DFT results

Within PBEsol, WCu3 [Fm-3m] (-1.2% biaxial strain in the (001) plane) is found to have a cell volume per atom of 12.5 Å³ per atom.
Within r²SCAN+rVV10, Sn3Te4 [R-3m] ((0001) in-plane biaxial strain of +1.5%) is found to have a lattice constant a of 4.260 Å, a lattice constant c of 44.59 Å, a ρ of 6.159 g/cm3, a mean distance to the closest neighbouring atom of 2.956 Å, a minimum first-shell coordination distance d_min of Te of 2.928 Å and a maximum distance from Te to its first-shell neighbors of 2.993 Å.
Within r2SCAN, SrEu4Ag5 [P4/mmm] is found to have a single-crystal elastic constant C33 of 55.76 GPa, a single-crystal elastic constant C44 of 20.83 GPa, a maximum local spin moment of 7.026 μB, a Poisson's ratio from the Hill-averaged bulk and shear moduli of 0.298, a longitudinal sound velocity vl (polycrystalline) of 2.851 km/s and a polycrystalline transverse sound velocity of 1.529 km/s.
As measured, Sr3Fe2O4Cl2 (I4/mmm) has an ordered moment of 2.82 μB (for Fe). Sr3Fe2O4Cl2 [I4/mmm] was studied in LDA, where its electronic density of states near the Fermi level (within about 0.4 eV) equals 0.408 states/eV per atom, its spin polarization P close to the Fermi level equals -71.96 % and its maximum local spin moment equals 2.846 μB.